Computed values

We ran r2SCAN+rVV10 on Ni2PtB3 (No. 12) and found that its volume is 9.6 Å³/atom.
When ScCuAl2 (P4/mmm) is calculated with DFT (r2SCAN), the volume is 16.1 Å³/atom.
We ran PET-OMAD-S (machine-learned potential) on BaVBiO6 (No. 149) and found that its volume is 15.5 Å³/atom.
When Al2B3N5 (No. 119) ((100) biaxial strain, ε = -2%) is calculated with hybrid DFT (HSE06), the volume is 7.2 Å³/atom.
We ran rVV10 on As2OSeS (No. 1) ((010) biaxial strain, ε = -0.8%) and found that its volume is 21.8 Å³/atom.
When zinc-blende InSb (F-43m) (+4.5% biaxial strain in the (111) plane) is calculated with vdW-DF3-opt1, the volume is 37.0 Å³/atom. As measured, unstrained InSb (F-43m) has a volume of 33.85 Å³/atom (diffraction).
We ran BEEF-vdW on Ag4O3 (No. 141) and found that its volume is 17.3 Å³/atom.
We ran SCAN on LiVOsGe (No. 216) and found that its volume is 12.8 Å³/atom.
When RbCdYBr3Cl3 (No. 1) is calculated with hybrid DFT (HSE06), the volume is 36.0 Å³/atom.
When Sr2Ru4Si3Ge (No. 38) (external pressure of 5 GPa) is calculated with DFT (r2SCAN), the volume is 17.6 Å³/atom.
When Ca2RuH6 (No. 225) is calculated with DFT (LDA), the volume is 9.7 Å³/atom.
When Cd5S4Se (No. 160) (external pressure of 2 GPa) is calculated with DFT (r2SCAN), the volume is 25.2 Å³/atom.
When MgPd2Cu (No. 123) is calculated with DFT-PBEsol, the volume is 14.0 Å³/atom.
We ran DFT (r2SCAN) on LiCuIn2Te4 (No. 121) and found that its volume is 31.6 Å³/atom.
When CH3Cl (No. 36) (external pressure of 6 GPa) is calculated with r2SCAN+D3(BJ), the volume is 8.8 Å³/atom.
When Be2Hg2STe3 (Pmm2) is calculated with optB86b-vdW, the volume is 26.2 Å³/atom.
When HfPd2Al (No. 194) is calculated with GAM, the volume is 17.3 Å³/atom.
When HgZnS2 (No. 160) is calculated with SCAN+rVV10, the volume is 22.1 Å³/atom.
We ran DFT-PBEsol on P2Te5 (Fdd2) and found that its volume is 36.1 Å³/atom.
When ZrTiAg (P4/mmm) is calculated with EAM (force field), the volume is 19.6 Å³/atom.
When Sr2AuZn (R3m) is calculated with HSEsol, the volume is 34.3 Å³/atom.
When K2Mg3GeP4 (No. 21) is calculated with PBEsol+D3(BJ), the volume is 22.4 Å³/atom.
When YTl2BiSeS3 (No. 6) is calculated with DFT-PBEsol, the volume is 26.4 Å³/atom.
We ran GFN1-xTB (tight binding) on B2NP (No. 160) ((10-10) biaxial strain, ε = +3%) and found that its volume is 9.4 Å³/atom.
When ZrTaMo3 (No. 42) is calculated with DFT-PBEsol, the volume is 16.7 Å³/atom.
When Mg2NiPd (No. 225) is calculated with DFT (LDA), the volume is 14.1 Å³/atom.
We ran PET-OMat-S+D3(BJ) (machine-learned potential) on Ba2AlNbO6 (No. 225) (under uniaxial strain of +1.2% in the [111] direction) and found that its volume is 13.0 Å³/atom.
We ran PET-MAD-S 1.6+D3(BJ) (machine-learned potential) on BaAg2SiS4 (No. 23) and found that its volume is 22.5 Å³/atom.
When Nb2Ta3 (No. 12) is calculated with DFT-PBEsol, the volume is 17.6 Å³/atom.
When Mg4LaY (No. 216) is calculated with DFT (LDA), the volume is 25.3 Å³/atom.
When SrGaSb (No. 156) is calculated with PET-OMat-S+D3(BJ) (machine-learned potential), the volume is 28.7 Å³/atom.
We ran DFT (r2SCAN) on Al3InNPAs2 (No. 38) and found that its volume is 19.7 Å³/atom.